Computed values

SnSb (P6/mmm) (at 6 GPa) was studied in PET-OMat-S (machine-learned potential), where its lowest optical-branch frequency at the BZ center (negative for an imaginary mode) equals 35.95 cm^-1.

Nb4Li2O11 (#12) was studied in rev-vdW-DF2 (remark: doubtful), where its reciprocal of the direction-averaged inverse hole effective mass equals 2.505 mₑ.

Na3H6TaO7 (#146) (+1.6% biaxial strain in the (0001) plane) was studied in PBE (remark: doubtful), where its reciprocal of the direction-averaged inverse hole effective mass equals 5.361 mₑ.

Within PBE, CoFeK2Se4 (#5) is found to have a shortest bond length from Se to its first coordination sphere of 2.323 Å and a longest Se–neighbour distance in the first coordination sphere of 2.333 Å.

Within PBE, HgLiB2C2 (#164) is found to have a V/N of 10.9 Å^3/atom.

Within PBE, antiferroelectric orthorhombic HfPbO3 (-1% uniaxial strain along [010]) is found to have a conduction-band effective mass of 0.34 mₑ.

Within GFN1-xTB (tight binding), In6ZnSiN8 (#6) is found to have a lowest optical-branch frequency at the BZ center (negative for an imaginary mode) of 46.45 cm^-1.

MoMgSr2O6 (#87) (-1.2% uniaxial strain along [100]) was studied in HSEsol, where its calculated minimum direct band gap equals 3.581 eV. Experimentally, unstrained MoMgSr2O6 (I4/m) has a band gap of 2.7 eV (powder, diffuse reflectance).